Simulation summary

| Compound | Space group | observed | Method | Formation energy from the elements [eV/atom] |
|---|---|---|---|---|
| silicon dioxide | #122 | SiO2 (P3221): formation enthalpy -910.6 kJ/mol (298.15 K, CODATA key value) | r2SCAN | -3.02 |
| K3CaY3Te7 | R3m | - | r²SCAN+rVV10 | -1.67 |
| Sc2Fe3Co | P4332 | - | r2SCAN | -0.25 |
| Zn2MnSnO6 | P2221 | - | r²SCAN+U+rVV10 | -1.80 |
| BaMg2Sn | P4/nmm | - | r2SCAN | -0.48 |
| Cu$_{2}$VS$_{2}$ (copper vanadium sulfide) | #10 | - | r²SCAN+rVV10 | -0.39 |
| Tl$_{2}$SiTeO$_{6}$ | #163 | - | r²SCAN+rVV10 | -1.62 |
| Bi2O3 | Cmc21 | Bi2O3 (P21/c): formation enthalpy -573.9 kJ/mol | r2SCAN | -1.24 |